Simulation summary

VSn3S7Se (space group P3m1), -3% biaxial strain in the (0001) plane by MVS -> computed bandgap energy 0.00 eV
pyrite-type TiO2 (space group Pa-3) by GGA-PBEsol -> computed bandgap energy 1.42 eV; vs lab value: TiO2 (phase not stated): band gap 3.2 eV (bulk)
Te (space group R-3) by sX-LDA -> computed bandgap energy 1.15 eV; vs lab value: Te (P3121): band gap 0.34 eV (at 10 K, by optical absorption, on a single crystal)
γ-TeO2, [001] axis strained uniaxially by -1% by GGA-PBEsol -> computed bandgap energy 2.84 eV; vs lab value: unstrained TeO2 (amorphous): optical gap 3.37 eV
TiVCr2N4 (space group Pmmm) by LAK -> computed bandgap energy 0.00 eV
C4H10F4SiS2 (space group P21/c), same cell size and shape as C4H10F4GeS2 by LDA -> computed bandgap energy 5.20 eV
Pb2CaS3 (space group I4/mmm) by PBE0 -> computed bandgap energy 2.16 eV
PtSnHfTe6 (space group P3m1), pressure: 4.5 GPa by vdW-DF-cx -> computed bandgap energy 0.00 eV
NbYN2 (space group P-6m2) by GGA-PBEsol -> computed bandgap energy 0.00 eV
Ta2O5 (space group C2/m), -0.75% (010) biaxial strain by HSE -> computed bandgap energy 4.71 eV; vs lab value: unstrained Ta2O5 (phase not stated): band gap 4.0 eV (approximate)
MgCu2SiSe4 (space group Pmn21), +4.5% biaxial strain in the (010) plane, other dimensions held by HSE -> computed bandgap energy 1.76 eV
Ti2SrBaO6 (space group Pmm2) by GGA-PBEsol -> computed bandgap energy 2.02 eV; vs lab value: Ba0.5Sr0.5TiO3 (alloy, Pm-3m): optical gap 3.96 eV (film)
ZrHfSr2P4 (space group P2/m), P2/m-ordered, unlike-pair fraction 46% by r²SCAN -> computed bandgap energy 0.00 eV
Sn4Au (space group I41/a) by HSE -> computed bandgap energy 0.00 eV
Zn2GaFe3 (space group P4/mmm) by HSE -> computed bandgap energy 0.00 eV
SnHf2 (space group I4/mmm), +3% (001) biaxial strain by r²SCAN -> computed bandgap energy 0.00 eV
LuSeO3F (space group P-1) by HSE (remark: doubtful) -> computed bandgap energy 5.54 eV
InZnY (space group C2/m) by HSE -> computed bandgap energy 0.00 eV
MnCo2Ge (space group Fm-3m), -3% biaxial strain in the (001) plane by HSE -> computed bandgap energy 0.00 eV; vs lab value: unstrained MnCo2Ge (L21 Heusler, Fm-3m): band gap 0 eV (metallic, no gap)
Cu5Co2 (space group R-3m) by r²SCAN -> computed bandgap energy 0.00 eV
Si2H2Cl4 (space group P21/c), same cell size and shape as Ge2H2Cl4 by r²SCAN -> computed bandgap energy 4.98 eV
Al7Lu3 (space group Cmmm) by HSE -> computed bandgap energy 0.00 eV
AlGaCaSe3Te (space group P1) by r²SCAN -> computed bandgap energy 2.97 eV
epsilon-Bi2O3 by HSE12 -> computed bandgap energy 3.59 eV; vs lab value: Bi2O3 (P21/c): optical gap 2.79 eV (at an unstated temperature, by diffuse reflectance, on a powder of microrods)
Ga2ScBN4 (space group R3m), same cell size and shape as ScAl2BN4 by CAM-B3LYP -> computed bandgap energy 7.25 eV
CoWGe (space group Pnma) by MS2 -> computed bandgap energy 0.00 eV
Al4PAsSb2 (space group Cm), [001] axis strained uniaxially by +3% by GW (G0W0@r2SCAN) -> computed bandgap energy 1.49 eV
Ir3NiSi2 (space group Fmmm) by r²SCAN -> computed bandgap energy 0.00 eV
chalcopyrite SnZnSb2, [110] axis strained uniaxially by +2.4% by GGA-PBEsol -> computed bandgap energy 0.00 eV; vs lab value: unstrained SnZnSb2 (I-42d): band gap 0.4 eV
Al5Ga2Sb7 (space group R3m), +2% (0001) biaxial strain by HSE -> computed bandgap energy 0.85 eV
Hf3Te2 (space group I4/mmm), +2.4% biaxial strain in the (001) plane by HSE06+D3(BJ) -> computed bandgap energy 0.00 eV
Pd4Mn2SiGe (space group Amm2), AFM, alternating (110) planes by r²SCAN -> computed bandgap energy 0.00 eV